First-principles data

TaW7 (space group Im-3m) by EAM (force field) (remark: without LO-TO splitting) → highest zone-center phonon 232 cm⁻¹
ZrWSi2 (space group P-6m2) by PET-OMat-S (machine-learned potential) → lowest optical phonon at the zone centre (negative if imaginary) 137.9 cm⁻¹
antiperovskite Ti3AlC, biaxially strained by -2.25% in the (001) plane by LDA → density of states within about 0.2 eV of the Fermi level 0.613 states/eV per atom
tetragonal PTO (space group P4mm), biaxially strained by -2% in the (001) plane by PBEsol → volume 13.0 Å³ per atom; vs experiment: unstrained PbTiO3 (P4mm): volume 12.67 Å³/atom (158 K, diffraction)
RhAl3 (space group Pm-3m) by PET-OMat-S (machine-learned potential) → formation energy -0.50 eV per atom
KMgH3 (space group Pm-3m), -2.25% uniaxial strain along [111] by mBJ → hole mass (harmonic mean over directions) 1.112 m_e
platinum by MEAM (force field) → shear modulus (Hill average) 66.23 GPa, Young's modulus (Hill average) 184.6 GPa, elastic constant C11 358.6 GPa, elastic constant C12 254.6 GPa, elastic constant C44 77.83 GPa, Poisson's ratio (Hill average) 0.394; vs experiment: shear modulus 63.7 GPa (single crystal, 300 K, inelastic X-ray scattering), Young's modulus 172 GPa (293 K), C11 346.7 GPa (single crystal, 300 K), C12 251 GPa (fcc), C44 76 GPa (fcc), Poisson's ratio 0.387 (polycrystal, 291 K, pure, cast)
B2 TiRe by PBEsol → lattice constant a 3.082 Å, density 13.27 g/cm³, mean distance to the nearest neighbour 2.669 Å, mean distance from Re to its 8 nearest neighbours 2.669 Å; vs experiment: a = 3.118 Å (diffraction)
zinc(II) selenide, uniaxial strain ε = -1% along [111] by MACE-MPA-0 (machine-learned potential) → volume 23.6 Å³ per atom; vs experiment: unstrained ZnSe (F-43m): volume 22.76 Å³/atom (diffraction)
TaW2Mo (space group F-43m) by PBE+SOC → density of states within about 0.2 eV of the Fermi level 0.426 states/eV per atom, mean Fermi velocity 6.965 10⁵ m/s
Hf4C3N (space group Pm-3m) by PET-OMAD-S (machine-learned potential) → shear modulus (Hill average) 172.1 GPa, Young's modulus (Hill average) 416.8 GPa, highest zone-centre vibration of the computed cell 577.5 cm⁻¹, energy of mixing from HfC and HfN in the Fm-3m structure -65.21 meV/atom, Poisson's ratio (Hill average) 0.211, longitudinal speed of sound in a polycrystal 5.966 km/s
B3 zinc(II) oxide, (001) biaxial strain, ε_∥ = +2.4%, ε_⊥ = 0 by PBEsol → mean distance to the nearest neighbour 2.006 Å, shortest distance from Zn to its first shell of neighbours 2.006 Å, longest distance from Zn to its first shell of neighbours 2.006 Å